HSE06 predicts that a (110)-oriented surface of CdTe (t_film = 9.3 Å) has an E_vac − E_VBM of 5.82 eV. Experimentally, it has an ionisation energy of 5.8 eV ((110) face).
PBE predicts that a (110)-oriented surface of γ-CuBr (t_film = 6.1 Å) has an E_vac − E_VBM of 5.21 eV.
PBE predicts that a (11-20)-oriented surface of ordered InP0.5As0.5 in R3m (t_film = 8.6 Å) has an E_vac − E_VBM of 5.07 eV.
HSE06@PBE predicts that a (11-20)-oriented surface of ordered In0.5Al0.5Sb in P3m1 (t_film = 8.9 Å) has an E_vac − E_VBM of 5.17 eV.
LDA predicts that a (010)-oriented surface of SnMgO2 in P2_1/m (t_film = 5.3 Å) has an E_vac − E_VBM of 4.76 eV.
PBEsol gives a (110)-oriented surface of InLiO2 in I4_1/amd (t_film = 4.6 Å) an E_vac − E_VBM of 5.03 eV.
r²SCAN+D3(BJ) gives a sheet of SnPt2S6 in C2/m (1 layer) an E_vac − E_VBM of 6.42 eV.
HSE06 predicts that a (10-10)-oriented surface of cinnabar (HgS) in P3_221 (t_film = 11.9 Å) has an E_vac − E_VBM of 6.56 eV. Experiment gives HgS (phase not stated) an ionisation energy of 5.9 eV (photoelectric threshold).
PBE+D3(BJ) predicts that a (0001)-oriented surface of beta-Si3N4 (t_film = 7.3 Å) has an E_vac − E_VBM of 5.97 eV.
r2SCAN gives a (11-20)-oriented surface of BiNi2Y2Sb in R3m (t_film = 4.5 Å) an E_vac − E_VBM of 3.53 eV.
PBEsol gives a (110)-oriented surface of ordered Sn0.5Ge0.5 in F-43m (hydrogen-terminated film, 4.4 Å thick) an E_vac − E_VBM of 4.90 eV.
r2SCAN predicts that a (100)-oriented surface of In2Te5 in I4/m (t_film = 12.0 Å) has an E_vac − E_VBM of 5.61 eV.
HSE06@PBE predicts that a two-dimensional structure of CdI2-type H2ZnO2 (1L) has an E_vac − E_VBM of 5.48 eV.
r2SCAN gives a (100)-oriented surface of SbVO4 in I-4m2 (t_film = 3.9 Å) an E_vac − E_VBM of 7.03 eV.
r²SCAN+D4 predicts that a two-dimensional structure of BiSbSe3 in R3m (2L) (remark: doubtful) has an E_vac − E_VBM of 5.47 eV.
HSE06 predicts that the (11-20) surface of NaBiS2 in R-3m (4.0 Å film) has an E_vac − E_VBM of 5.39 eV.
HSE06@PBE predicts that a (11-20)-oriented surface of ordered In0.5Ga0.5P in P3m1 (t_film = 8.0 Å) has an E_vac − E_VBM of 5.82 eV.
rev-vdW-DF2 predicts that a two-dimensional structure of Ge2Bi2Se5 in P-3m1 (1L) has an E_vac − E_VBM of 5.71 eV.
HSE06@PBE gives a (110)-oriented surface of ordered Cs0.5K0.5F in P4/mmm (t_film = 5.8 Å) an E_vac − E_VBM of 6.86 eV.
PBE predicts that a (11-20)-oriented surface of ordered In0.5Ga0.5P0.5As0.5 in R3m (t_film = 12.4 Å) has an E_vac − E_VBM of 5.07 eV.
PBE predicts that a two-dimensional structure of GeC has an E_vac − E_VBM of 4.87 eV.
PBE predicts that a (11-20)-oriented surface of ordered CdBeS1.5Te0.5 in P3m1 (t_film = 3.9 Å) has an E_vac − E_VBM of 6.03 eV.
PBEsol predicts that the (010) surface of CdZnTe2 in Cm (11.1 Å film) has an E_vac − E_VBM of 5.20 eV.
r²SCAN+D3(BJ) predicts that the (010) surface of AlNbO4 in Pbcn (11.3 Å film) has an E_vac − E_VBM of 7.13 eV.
PBE+D4 predicts that a (100)-oriented surface of Sb2BiBrI2 in P2_1 (t_film = 8.7 Å) has an E_vac − E_VBM of 5.35 eV.
PBE gives a (010)-oriented surface of ordered GaAs0.5Sb0.5 in Pmc2_1 (t_film = 7.3 Å) an E_vac − E_VBM of 4.46 eV.
PBE predicts that a (010)-oriented surface of ordered Sn0.5Si0.5O2 in Cmmm (t_film = 12.9 Å) has an E_vac − E_VBM of 7.27 eV.
PBEsol predicts that a slab cut parallel to the (001) plane of ZrSiO4 (about 13 Å thick, with sulfur in place of the outermost oxygen) has an E_vac − E_VBM of 5.96 eV.
optB88-vdW gives a two-dimensional structure of Sb2Se2Te in R3m (1L) (remark: doubtful) an E_vac − E_VBM of 5.69 eV.
PBEsol gives a (11-20)-oriented surface of BiAgS2 in R-3m (t_film = 8.3 Å) an E_vac − E_VBM of 5.21 eV.
HSE06@PBE gives a (10-10)-oriented surface of Zn5MgO6 in P31m (t_film = 14.6 Å) an E_vac − E_VBM of 7.73 eV.
PBEsol+D3 gives the (010) surface of GeSi2N4 in P21/m (4.4 Å film) an E_vac − E_VBM of 5.88 eV.